crystal & space group & system & method & magnetization M [μB per atom] & experiment \\
\hline
FeCo6Ni2 & Immm & - & GAM & 1.65 & - \\
MnW3Co8 & P-4m2 & on the lattice of NbW3Co8 & HSE06 hybrid DFT & 1.72 & - \\
Heusler Co2MnGa & Fm-3m & - & WC & 1.02 & saturation moment per atom = 1.012 μB (L21 full Heusler (Cu2MnAl type), magnetometry) \\
CoAu2In2 & P-3m1 & - & LDA (VWN) & 0.33 & - \\